ordered GaP0.875Sb0.125 (space group Cm) was studied in PBE+D3(BJ), where its hole mass (harmonic mean over directions) equals 0.197 m_e.

Al2B4N5P (space group Amm2) was studied in rev-vdW-DF2, where its volume equals 10.9 Å³/atom.

ordered In0.5Al0.5N (space group I-42d) was studied in HSE06@PBE, where its computed band gap equals 2.49 eV. In experiments on In0.5Al0.5N (alloy, wurtzite, P63mc), the optical gap is 2.56 eV (film, sputtered on sapphire, degenerate n-type 10^20-10^21 cm-3, Burstein-Moss shifted).

TiSn2HfO8 (space group P-1) was studied in PW91, where its computed band gap equals 2.11 eV.

Within HSE06@PBE, SnSi2O6 (space group C2) is found to have a computed band gap of 5.23 eV.

SnSi3O8 (space group Immm) (-3% biaxial strain in the (001) plane) was studied in PBEsol, where its computed smallest direct gap equals 3.961 eV.

Within LDA, Ce2SnS5 (space group Pbam) (+1% biaxial strain in the (100) plane) is found to have a largest spin moment on one atom of 0.615 μB, an energy relative to the unstrained cell of 1.813 meV/atom and a mean in-plane stress, positive in tension of 1.592 GPa. In experiments on unstrained Ce2SnS5 (Pbam), the ordered moment is 1.15 μB (for Ce, in the basal plane, 1.8 K, SQUID magnetometry).

Co2Pd2Ni (space group R3m) was studied in PET-OMat-S (machine-learned potential) (remark: without LO-TO splitting), where its highest zone-center phonon equals 271 cm-1.

Within PBE+D3(BJ), AuAlOSe (space group R3m) is found to have a volume of 16.6 Å³/atom.

Within PBE, CuPt-ordered Ga0.5Al0.5As is found to have a lattice constant a of 4.068 Å, a lattice constant c of 19.92 Å, a density of 4.303 g/cm³ and a mean distance to the nearest neighbour of 2.487 Å.

ζ-niobium pentoxide (uniaxial strain ε = +2% along [010]) was studied in PBE, where its lattice constant a equals 12.82 Å, its lattice constant b equals 5.040 Å, its lattice constant c equals 5.599 Å, its density equals 5.021 g/cm³, its mean distance to the nearest neighbour equals 1.866 Å and its shortest distance from Nb to its first shell of neighbours equals 1.804 Å. As measured, Nb2O5 (C2/c) has a = 12.73 Å (crystal structure determination, on the paper's own axes). As measured, unstrained Nb2O5 (B, C2/c) has a density of 5.29 g/cm³ (X-ray).

Within HSE06@PBE, pyrargyrite Ag3SbS3 (space group R3c) is found to have a computed band gap of 1.23 eV. As measured, it has a band gap of 1.9 eV (approximate).

Within PBE, ordered In0.5Sc0.5N (space group P4/mmm) (remark: doubtful) is found to have a hole mass (harmonic mean over directions) of 0.542 m_e.

Within optB86b-vdW, P (space group Cmce) (remark: without LO-TO splitting) is found to have a highest zone-center phonon of 456 cm-1. In experiments on P (Cmce), the highest zone-centre phonon is 467 cm⁻¹ (orthorhombic A17 black phosphorus, Raman).

Within PBE, KSbSe2 (space group P2/c) (biaxial ε∥ = -1.5%, (100) plane) is found to have a longest distance from Sb to its first shell of neighbours of 2.932 Å and a strain normal to the (100) plane of 1.117 %.

Within rVV10, Ge2SbScTe5 (space group P3m1) (biaxially strained by +3.6% in the (0001) plane, cell otherwise fixed) is found to have a computed band gap of 0.34 eV.

Within PBEsol, α-ThSi2-type strontium disilicide (biaxial ε∥ = +0.75%, (001) plane) is found to have a density of states within about 0.2 eV of the Fermi level of 0.283 states/eV per atom, an energy relative to the unstrained cell of 0.780 meV/atom and a mean in-plane stress, positive in tension of 0.810 GPa.

GaBN2 (space group Pmm2) (under 4.5 GPa) was studied in r2SCAN+rVV10, where its lattice constant a equals 2.759 Å, its lattice constant b equals 5.879 Å, its lattice constant c equals 5.050 Å, its density equals 4.402 g/cm³, its mean distance to the nearest neighbour equals 1.535 Å and its shortest distance from N to its first shell of neighbours equals 1.397 Å.

Zn3SiO5 (space group P4/nmm) (biaxial ε∥ = -0.5%, (001) plane) was studied in LDA, where its computed smallest direct gap equals 1.855 eV.

Within PBE, hcp titanium (remark: without LO-TO splitting) is found to have a highest zone-center phonon of 173 cm-1.

ordered In0.5Ga0.5N (space group Cm) (uniaxial strain ε = -1.5% along [100]) was studied in PBE, where its computed smallest direct gap equals 0.342 eV. In the lab, In0.5Ga0.5N (alloy, wurtzite, P63mc) shows a band gap of 1.75 eV (film, 295 K, optical absorption).

Within PBE, CuPb4Se4S4 (space group R3m) is found to have a density of states within about 0.4 eV of the Fermi level of 0.537 states/eV per atom.

Ca2Zr2Se3Te3 (space group Amm2) was studied in r2SCAN+rVV10 (remark: doubtful: it includes the strain energy of another functional's geometry), where its formation energy equals -1.31 eV/atom.

ordered Ge0.2Si0.8 (space group R3m) was studied in PBEsol, where its hole mass (harmonic mean over directions) equals 0.190 m_e.

Within PET-MAD-S 1.6 (machine-learned potential), PtZnSe2 (space group C2/m) (remark: without LO-TO splitting) is found to have a highest zone-center phonon of 285 cm-1.

Within PBE, TiFeO4 (space group C222) (uniaxial strain ε = +1.5% along [110]) is found to have a magnetic moment of 0.00 μB/atom.

SrCaTi2O6 (space group Amm2) was studied in MACE-MPA-0 (machine-learned potential), where its formation energy equals -3.27 eV/atom.

Within PBE, ordered SnS0.5Te0.5 (space group P4/mmm) is found to have a volume of 29.3 Å³/atom.

Within PBE, MnRh3B2C2 (space group P-6m2) (uniaxial strain ε = +2.4% along [0001]) is found to have a computed band gap of 0.00 eV.

Within PBEsol, TaNbC (space group P3m1) (biaxial ε∥ = +0.75%, (0001) plane) is found to have a lattice constant a of 3.126 Å, a lattice constant c of 4.915 Å, a density of 11.41 g/cm³, a mean distance to the nearest neighbour of 2.185 Å, a shortest distance from Ta to its first shell of neighbours of 2.183 Å and a longest distance from Ta to its first shell of neighbours of 2.183 Å.

ordered Zn0.2Hg0.8S (space group I-4m2) was studied in MACE-MPA-0 (machine-learned potential), where its volume equals 25.6 Å³/atom.

Within SevenNet-0 (machine-learned potential), Ti2Ru4IrAl3 (space group P4mm) (biaxial ε∥ = -2.4%, (001) plane) is found to have an energy relative to the unstrained cell of 13.20 meV/atom and a mean in-plane stress, positive in tension of -6.484 GPa.